DFT results

DFT-PBEsol gives NiCu (space group Pm-3m, cubic) (remark: without LO-TO splitting) a highest zone-center phonon of 276 cm-1. DFT-r2SCAN gives In3PTe2 (space group I4/mmm, tetragonal) (remark: doubtful: it relaxed to a cell whose proportions differ from the given one's by over 8%) a formation energy of -0.27 eV/atom. DFT-r2SCAN gives Rh2ZnIn (space group P4/mmm, tetragonal) (under biaxial strain of +2% in the (110) plane, other dimensions fixed) a mean distance to the nearest neighbour of 2.671 Å, a shortest distance from In to its first shell of neighbours of 2.758 Å and a longest distance from In to its first shell of neighbours of 3.139 Å. DFT-PBEsol gives NaCl-type cesium fluoride (remark: without LO-TO splitting) a highest zone-center phonon of 115 cm-1. Experimentally, CsF (Fm-3m) has a highest zone-centre phonon of 127 cm⁻¹ (film, far-infrared transmission). DFT-PBEsol gives ScAlN2 (space group P3m1, trigonal) (-1.6% equibiaxial strain in (0001)) a volume of 12.1 Å³/atom. PET-OMat-S+D3(BJ) (machine-learned potential) predicts that Al3AsSb2 (space group I-4m2) (-1.5% uniaxial strain along [001]) has a volume of 26.8 Å³/atom. DFT-r2SCAN gives Ru2Co2Ni (space group P2/m, monoclinic) (-2% equibiaxial strain in (001)) a lowest optical phonon at the zone centre (negative if imaginary) of 82.71 cm⁻¹. DFT (LDA) predicts that Ti2ZnAl3 (space group P63/mmc, hexagonal) has a formation energy of -0.35 eV/atom.